At the PET-OMat-S (machine-learned potential) level, Mo4AlGeC2 in P-6m2 (remark: without LO-TO splitting) shows a maximum zone-center phonon frequency (no LO-TO splitting) of 569 cm-1.

At the GW (G0W0 from HSE06) level, CdPb3S4 in No. 215 shows a calculated E_g^dir of 2.137 eV and a median optical transition energy of 5.386 eV.

At the r²SCAN level, SnNaScS4 in No. 74 shows a calculated E_gap of 0.87 eV.

According to SG4, MoSnS3Se in No. 12 (remark: doubtful: it includes the strain energy of another functional's geometry) has a ΔH_f of -0.33 eV atom⁻¹.

According to LDA, TaPd in P4/mmm has a density of states within about 0.2 eV of the Fermi energy of 0.724 states/eV per atom and a Fermi-surface average of v_F of 5.533 10⁵ m/s.

According to r²SCAN, spinel Ni2MgO4 has a lattice parameter a of 8.205 Å, a calculated density of 4.947 g/cm³ and an average distance from each atom to its closest neighbor of 1.952 Å.

At the r²SCAN level, TiCoRuNb in No. 216 (remark: not the ground state) shows a ΔH_f of -0.41 eV atom⁻¹.

At the r²SCAN level, In3Ga4SbAs6 in R3m (-1% biaxial strain in the (0001) plane) shows a lattice parameter a of 4.150 Å, a unit cell dimension c of 72.38 Å, a calculated density of 5.513 g/cm³, an average distance from each atom to its closest neighbor of 2.499 Å, a minimum distance from Sb to its nearest neighbors of 2.588 Å and a distance from Sb to its farthest first-shell neighbor of 2.821 Å.

At the LDA level, Ga2CuHf in No. 63 (remark: doubtful: it includes the strain energy of another functional's geometry) shows a ΔH_f of -0.37 eV atom⁻¹.

According to PBEsol, Cu2MgBaP2 in No. 164 has an atomic volume of 18.2 A^3/atom.

According to HSE06, FeSi2 in Cmce (+3% biaxial strain in the (100) plane) has an atomic volume of 12.6 A^3/atom. In experiments on unstrained FeSi2 (Cmce), the volume is 12.54 Å³/atom (diffraction).

At the HSEsol level, Ru2PtNiAl4 in P4mm shows a density of states within about 0.2 eV of the Fermi energy of 0.235 states/eV per atom.